First-principles data

Calculations on the (11-20) surface of NbV2C2 in R-3m (10.5 Å film) with vdW-DF2 yield a calculated band gap Eg of 0.0 eV.
Calculations on the (010) face of ordered Pb2CdS1.5Se1.5 in C2/m (12.4 Å film) with LDA yield a calculated band gap Eg of 1.0 eV.
Calculations on the (100) face of Ni2La3Ge2 in Immm (10.6 Å film) with BEEF-vdW yield a calculated band gap Eg of 0.0 eV.
With r2SCAN, we obtain for the (001) face of Sn4Au5 in I4/m (4.1 Å film) a calculated band gap Eg of 0.0 eV.
With HSE06, we obtain for the (100) surface of ZrAsS in Immm (3.6 Å film) (remark: doubtful) a calculated band gap Eg of 0.4 eV.
With BLYP, we obtain for the (10-10) face of Al2AgAu2Mg in P-3m1 (7.8 Å film) a calculated band gap Eg of 0.0 eV.
Calculations on the (10-10) face of NiZrGe in P6_3mc (7.1 Å film) with HSEsol yield a calculated band gap Eg of 0.0 eV.
With rev-vdW-DF2, we obtain for a freestanding sheet of brucite-type H2CoO2 (4 layers) a calculated band gap Eg of 0.0 eV.
Calculations on the (010) face of GaCaLiN2 in P2_1/c (6.9 Å film) with HSE06 yield a calculated band gap Eg of 2.6 eV.
With HSE06+D3, we obtain for a freestanding sheet of PtSe2Br2 in C2/m (1 layer) a calculated band gap Eg of 1.3 eV.
With HSE12, we obtain for Na2KP in Pmmn a calculated band gap Eg of 1.1 eV.
Calculations on IrKTeSe in C2/m with HSE06 yield a calculated band gap Eg of 1.7 eV.
With HSE12s, we obtain for the (11-20) face of ordered K2Mg0.5Cd0.5Sn in P-6m2 (13.0 Å film) (remark: doubtful: the gap is so narrow that the bands may be crossed or inverted) a calculated band gap Eg of 0.1 eV.
Calculations on the (11-20) face of NiRu3Mo2 in P-6m2 (8.2 Å film) with HSE06 yield a calculated band gap Eg of 0.0 eV.
Calculations on the (11-20) face of CdBeSSe in P3m1 (9.5 Å film) with r2SCAN+rVV10 yield a calculated band gap Eg of 2.2 eV.
Calculations on the (100) face of ZrLaTe3 in C2/m (12.6 Å film) with r2SCAN+SOC yield a calculated band gap Eg of 0.0 eV.
With SCAN+rVV10, we obtain for the (10-10) face of Pd2YSi in P6_3/mmc (7.3 Å film) a calculated band gap Eg of 0.0 eV.
Calculations on Zn6Cu2Mn in C2/m with HSE06 (remark: not the ground state) yield a calculated band gap Eg of 0.0 eV.
With HSE06, we obtain for the (11-20) face of AlCuZr in P-6m2 (6.3 Å film) a calculated band gap Eg of 0.0 eV.
With HSE06, we obtain for ordered Ga0.5Al0.5P0.75As0.25 in Cmm2 a calculated band gap Eg of 2.0 eV.
Calculations on the (001) face of calcium nitride fluoride in Fd-3m (9.9 Å film) with N12 yield a calculated band gap Eg of 1.3 eV.
Experiment gives bulk Sr2V2O7 (P-1) a band gap of 2.97 eV (powder, UV-visible absorption edge). With LDA+U, we obtain for the (110) face of distrontium divanadate in C2/m (11.8 Å film) a calculated band gap Eg of 3.6 eV.
With HSE06, we obtain for GaCoMnNb in F-43m (remark: doubtful) a calculated band gap Eg of 1.2 eV.
Calculations on a thin film exposing the (11-20) face of lead monotelluride (about 11 Å thick, with Hg for the outermost Pb) with HSE06 yield a calculated band gap Eg of 0.7 eV.
With r2SCAN, we obtain for the (10-11) face of magnesium hafnate in R-3 (8.7 Å film) a calculated band gap Eg of 4.2 eV.
Calculations on Pb2SrI2Br4 in Pm with r2SCAN+rVV10 yield a calculated band gap Eg of 2.7 eV.
Calculations on the (110) face of AuKRbAs in Ama2 (12.1 Å film) with r2SCAN (remark: doubtful: the gap is so narrow that the bands may be crossed or inverted) yield a calculated band gap Eg of 0.0 eV.
Calculations on Al2FeNiLa in P4/nmm with MGGAC yield a calculated band gap Eg of 0.0 eV.
With MS0, we obtain for AlGa2MgCa in I-4m2 a calculated band gap Eg of 0.0 eV.
Calculations on Ag2MnAlS4 in C2 with r2SCAN yield a calculated band gap Eg of 0.0 eV.
With r2SCAN, we obtain for the (100) surface of Ca5LaN4 in C2/m (22.7 Å film) a calculated band gap Eg of 0.0 eV.
With HISS, we obtain for the (10-10) face of Ti2Si in P6_3/mmc (15.2 Å film) a calculated band gap Eg of 0.0 eV.